| Compound | Space group | System | experiment | Method | Remark | ω<sub>max</sub>(Γ) [cm^-1] |
|---|---|---|---|---|---|---|
| K<sub>5</sub>H<sub>4</sub>F | Immm | - | - | PBEsol+D3 | without LO-TO splitting | 779 |
| BeHg<sub>3</sub>Te<sub>4</sub> | I-42m | - | - | DFT-PBEsol | without LO-TO splitting | 428 |
| LaPt3Al2 | P6/mmm | +2.25% shear strain between [0001] and [11-20] | - | PET-OMAD-S (machine-learned potential) | without LO-TO splitting | 369 |
| La<sub>2</sub>PdZnAs<sub>2</sub>O<sub>2</sub> | P-4m2 | under uniaxial strain of -0.8% in the [100] direction | - | MACE-MPA-0 (machine-learned potential) | without LO-TO splitting | 402 |
| cubic perovskite BaMoO3 | Pm-3m | - | - | HSE12s | without LO-TO splitting | 554 |
| YAgSe<sub>2</sub> | C2/m | under biaxial strain of +0.5% in the (010) plane | - | DFT (r2SCAN) | without LO-TO splitting | 202 |
| LaMg<sub>2</sub>Ag<sub>4</sub> | I4/mmm | - | - | DFT-PBEsol | without LO-TO splitting | 363 |
| GeSnS<sub>2</sub>Se<sub>2</sub> | Pm | - | - | r²SCAN+rVV10 | without LO-TO splitting | 340 |
| ordered Sn<sub>0.5</sub>Ge<sub>0.2</sub>Si<sub>0.3</sub> | Imm2 | under biaxial strain of -2.4% in the (100) plane | - | MACE-MPA-0 (machine-learned potential) | without LO-TO splitting | 382 |
| Na3LuCl6 | R3 | - | - | DFT (r2SCAN) | without LO-TO splitting | 271 |
| Li<sub>2</sub>HfWO<sub>6</sub> | R-3 | - | - | PET-OMAD-S (machine-learned potential) | without LO-TO splitting | 881 |
| LuIn<sub>2</sub>GaO<sub>6</sub> | P-6m2 | - | - | DFT-PBEsol | without LO-TO splitting | 679 |
| SrCaNBr | P63mc | - | - | PET-MAD-S 1.6 (machine-learned potential) | without LO-TO splitting | 467 |
| NaC<sub>2</sub>O<sub>2</sub> | C2/m | - | - | DFT-PBEsol | without LO-TO splitting | 1825 |
| B2 CoFe | Pm-3m | under biaxial strain of -2.4% in the (110) plane | - | hybrid DFT (HSE06) | without LO-TO splitting | 312 |
| Be<sub>5</sub>MgS<sub>4</sub>Te<sub>2</sub> | P3m1 | - | - | DFT (r2SCAN) | without LO-TO splitting | 625 |
| PbCdSn<sub>2</sub>Se<sub>4</sub> | Pmmm | - | - | DFT (r2SCAN) | without LO-TO splitting | 149 |
| ordered ScP<sub>0.5</sub>Sb<sub>0.5</sub> | P4/mmm | - | - | MACE-MPA-0 (machine-learned potential) | without LO-TO splitting | 276 |
| Ca<sub>4</sub>Zr<sub>3</sub>O<sub>10</sub> | I4/mmm | - | - | MACE-MPA-0 (machine-learned potential) | without LO-TO splitting | 793 |
| CaBiO<sub>3</sub> | R3 | - | - | DFT-PBEsol | without LO-TO splitting | 567 |
| Co<sub>2</sub>PdAl<sub>3</sub> | P4/mmm | - | - | hybrid DFT (HSE06) | without LO-TO splitting | 418 |
| Ruddlesden-Popper Sr<sub>2</sub>TiO<sub>4</sub> | I4/mmm | - | highest zone-centre phonon 578 cm⁻¹ (powder, Raman) | DFT (r2SCAN) | without LO-TO splitting | 565 |
| MgAl2SeSTe2 | P1 | - | - | DFT (r2SCAN) | without LO-TO splitting | 404 |
| YScGe<sub>2</sub>O<sub>7</sub> | C2 | under biaxial strain of -0.8% in the (001) plane | - | hybrid DFT (HSE06) | without LO-TO splitting | 946 |
| Ge<sub>5</sub>HfN<sub>8</sub> | R-3m | - | - | DFT-PBEsol | without LO-TO splitting | 833 |
| Ti2NbSn | Cmcm | - | - | DFT-PBEsol | without LO-TO splitting | 286 |
| β-AgAlO<sub>2</sub> | - | under biaxial strain of -1.2% in the (001) plane | unstrained AgAlO2 (3-layer polytype, R-3m): highest zone-centre phonon 711 cm⁻¹ (powder, Raman) | DFT (r2SCAN) | without LO-TO splitting | 876 |
| BaCoF<sub>6</sub> | R-3m | - | - | hybrid DFT (HSE06) | without LO-TO splitting | 586 |
| MgLaScCd | F-43m | under uniaxial strain of +2% in the [100] direction | - | hybrid DFT (HSE06) | without LO-TO splitting | 215 |
| Ta<sub>2</sub>PdSb<sub>3</sub> | P-4m2 | constrained to the Zr<sub>2</sub>PdSb<sub>3</sub> lattice | - | PET-OMAD-S (machine-learned potential) | without LO-TO splitting | 167 |
| Sc<sub>3</sub>C<sub>2</sub> | R-3m | constrained to the Sc<sub>3</sub>N<sub>2</sub> lattice | - | hybrid DFT (HSE06) | without LO-TO splitting | 701 |
| NiAs-type TiS | - | shear strain of +3% between the [11-20] and [1-100] directions | - | DFT-PBEsol | without LO-TO splitting | 362 |